Computed values

- KO3Br (R3m): PBE+D3 mean atomic volume 18 Å³ per atom [experiment: volume = 16.95 Å³/atom (diffraction)]
- FeCoB2 (Pmc2_1, no. 26): MACE-MPA-0 (machine-learned potential) mean atomic volume 8 Å³ per atom
- Cu2ZnSnSe4 (I-42m), +1% biaxial strain in the (100) plane: PET-MAD-S 1.6 (machine-learned potential) mean atomic volume 23 Å³ per atom [experiment: unstrained Cu2ZnSnSe4 (I-42m): volume = 22.93 Å³/atom (diffraction)]
- LaLuSc2O6 (I-42m, no. 121): SevenNet-0 (machine-learned potential) mean atomic volume 13 Å³ per atom
- Cs2ZrBr3I3 (R3m, no. 160): TPSS mean atomic volume 46 Å³ per atom
- PbMgSeTe (R3m, no. 160): MACE-MPA-0 (machine-learned potential) mean atomic volume 28 Å³ per atom
- Pb2FeTaO6 (Fm-3m, no. 225), (001)-layered antiferromagnetic order: DFT-PBEsol mean atomic volume 13 Å³ per atom
- BVCSn (P3m1): DFT-PBE mean atomic volume 13 Å³ per atom
- Li8TaO6 (R-3, no. 148): DFT (LDA) mean atomic volume 8 Å³ per atom
- FeIr3 (Pm-3m, no. 221): vdW-DF-cx (remark: not the ground state) mean atomic volume 14 Å³ per atom
- Gd3InP3 (Pnma, no. 62): PBE+U mean atomic volume 24 Å³ per atom
- ordered Ga0.75Al0.25N (P-43m, no. 215): DFT-PBE mean atomic volume 12 Å³ per atom
- B2 HfIr: LAK mean atomic volume 18 Å³ per atom
- KNi2PBr (I4mm, no. 107), at 1 GPa: WC mean atomic volume 19 Å³ per atom
- NbNO (I4_1md, no. 109), at 16 GPa: PET-OMAD-S (machine-learned potential) mean atomic volume 12 Å³ per atom [experiment: NbNO (P21/c) at ambient pressure: volume = 10.65 Å³/atom (diffraction)]
- Ta2O5 (Pmm2), +3% biaxial strain in the (001) plane: DFT-PBEsol mean atomic volume 13 Å³ per atom [experiment: unstrained Ta2O5 (Pmmm): volume = 12.73 Å³/atom (diffraction)]